Computed values

When hexagonal Ce2Ru3Pt3B4 (space group P6/mmm, #191) (under uniaxial strain of -0.75% in the [0001] direction) is calculated with PET-OMat-S (machine-learned potential), the mean atomic volume is 13.9 Å3/atom. We ran EAM (force field) on W6Ag (space group Fmmm) (-0.8% biaxial strain in the (100) plane) and found that its mean atomic volume is 16.1 Å3/atom. Measurements on unstrained AlP (F-43m) find a band gap of 2.45 eV (300 K). When zinc-blende AlP ((111) biaxial strain, ε = +1.6%) is calculated with GLLB-SC, the theoretical band gap E_g is 2.71 eV. We ran PET-OMat-S (machine-learned potential) on orthorhombic PtAgCuAl (space group Pmmm, #47) (under uniaxial strain of +3.6% in the [001] direction) and found that its strain-induced change in total energy is 6.062 meV per atom and its σ (uniaxial, tension positive) is 3.545 GPa. We ran revTPSS on MnP-type PdGe (space group Pnma, #62) and found that its DOS near E_F (about ±0.2 eV) is 0.287 states/eV per atom. When YSc2InN4 (space group I-4m2) (-1.2% biaxial strain in the (110) plane) is calculated with PET-OMat-S (machine-learned potential), the strain-induced change in total energy is 4.478 meV per atom and the direction-averaged in-plane stress σ_ip (positive for tension) is -4.681 GPa. We ran PBEsol on tetragonal VSi5C6 (space group P-4m2, #115) (under uniaxial strain of +2.25% in the [001] direction) and found that its mean atomic volume is 10.7 Å3/atom. When trigonal Ge2SiC3 (space group P3m1, #156) is calculated with r²SCAN, the lattice parameter a is 3.178 Å, the length of lattice vector c is 8.004 Å, the ρ is 4.965 g/cc and the mean nearest-neighbour (NN) spacing is 1.816 Å. Measurements on HfV2 (Fd-3m) find a volume of 16.54 Å³/atom (diffraction). When C15 HfV2 (space group Fd-3m, #227) is calculated with PBE, the mean atomic volume is 16.3 Å3/atom. When Sc4InN5 (space group C2/m) (+2% biaxial strain in the (001) plane, other dimensions held) is calculated with SevenNet-l3i5 (machine-learned potential), the strain-induced change in total energy is 12.75 meV per atom and the direction-averaged in-plane stress σ_ip (positive for tension) is 8.181 GPa. When B3NAs2 (space group P3m1) is calculated with LDA (remark: doubtful: it includes the strain energy of another functional's geometry), the E_form is 0.11 eV per atom. When trigonal Ga2NP (space group P3m1, #156) is calculated with PET-MAD-S 1.6 (machine-learned potential), the mean atomic volume is 15.6 Å3/atom.